Ir3FeNb4 [I4/mmm] / r2SCAN / volume 15.5 Å³/atom
Cu2Pt5Zr [I4/mmm] / HSE06 / volume 14.9 Å³/atom
ordered YP0.8Sb0.2 [R-3m], -3% (10-10) biaxial strain / PBEsol / volume 22.3 Å³/atom
C8H24Al2N2 [P21/c] / r2SCAN+D3(BJ) (remark: doubtful: two programs disagree under rVV10) / volume 8.8 Å³/atom [observed: volume 9.71 Å³/atom (293 K, diffraction)]
Fe2RuCr [P4/mmm] / revTPSS (remark: doubtful) / volume 11.6 Å³/atom
PbHfMg2 [P4/mmm] / MACE-MPA-0 (machine-learned potential) / volume 22.1 Å³/atom
InPt3 [I4/mmm], under uniaxial strain of +2.4% in the [110] direction / SevenNet-0 (machine-learned potential) / volume 16.9 Å³/atom [observed: unstrained InPt3 (Pm-3m): volume 15.86 Å³/atom (diffraction)]
ReBaF6 [R-3m] / SevenNet-0 (machine-learned potential) / volume 15.5 Å³/atom
In2B3N5 [I-4m2], at a pressure of 2 GPa / r2SCAN / volume 9.0 Å³/atom
Ti2TaRh [Ama2] / PBEsol / volume 15.6 Å³/atom
ordered Ta0.5Nb0.5Mo7 [Cmmm] / PBEsol / volume 15.6 Å³/atom
C2H18ZnN2O12S2 [P-1], at 1 GPa / MACE-MPA-0+D3(BJ) (machine-learned potential) / volume 8.5 Å³/atom
ordered In0.75Ga0.25S [Cm], +2% (100) biaxial strain / rev-vdW-DF2 / volume 26.1 Å³/atom
ScGa5N6 [Pmm2] / r2SCAN / volume 11.9 Å³/atom
WMnZn2O6 [P2_1/c] / PET-OMat-S (machine-learned potential) / volume 11.3 Å³/atom
Pt3Si [C2/m], -1.5% (001) biaxial strain / PBEsol / volume 14.5 Å³/atom
Co5B2 [Cmmm] / rVV10 (remark: doubtful: it relaxed to a cell whose proportions differ from the given one's by over 8%) / volume 9.3 Å³/atom
W4CrSc [Cm], at a pressure of 6 GPa / r2SCAN+rVV10 / volume 15.3 Å³/atom
C3BrN [P2_1/m], at a pressure of 2 GPa / rev-vdW-DF2 / volume 16.1 Å³/atom
TlBa2SbO6 [P4/mmm] / r2SCAN / volume 15.2 Å³/atom
Sc6GeTe4S [C2/m] / PBEsol / volume 22.5 Å³/atom
lonsdaleite Si / LDA / volume 19.7 Å³/atom [observed: Si (Fd-3m): volume 20.02 Å³/atom (300 K, diffraction)]
Hf3SnO8 [Cmmm] / r2SCAN / volume 10.8 Å³/atom
Cr5B3 [I4/mcm], +0.75% (001) biaxial strain / r2SCAN / volume 9.1 Å³/atom [observed: unstrained Cr5B3 (I4/mcm): volume 9.18 Å³/atom (diffraction)]
Mo4W2Ta3 [P-3m1] / HSE06 / volume 16.2 Å³/atom
Ir3Co [Pm-3m] / r2SCAN / volume 13.3 Å³/atom
Ru2PO5 [I4_1/amd] / SCAN+rVV10 / volume 11.3 Å³/atom
Fe5NiPt6 [Immm] / SevenNet-l3i5 (machine-learned potential) (remark: not the ground state) / volume 13.9 Å³/atom
Sn3Zr2Se10 [C2/m], under uniaxial strain of +0.8% in the [010] direction / LDA / volume 24.7 Å³/atom
Co3B2 [P4/mbm], at a pressure of 6 GPa / PET-OMat-S (machine-learned potential) / volume 8.1 Å³/atom
ordered GeSe0.5Te0.5 [Pmn2_1], -1.2% (010) biaxial strain / r2SCAN+rVV10 / volume 25.7 Å³/atom
PtHf3 [Pm-3n] / r2SCAN / volume 19.3 Å³/atom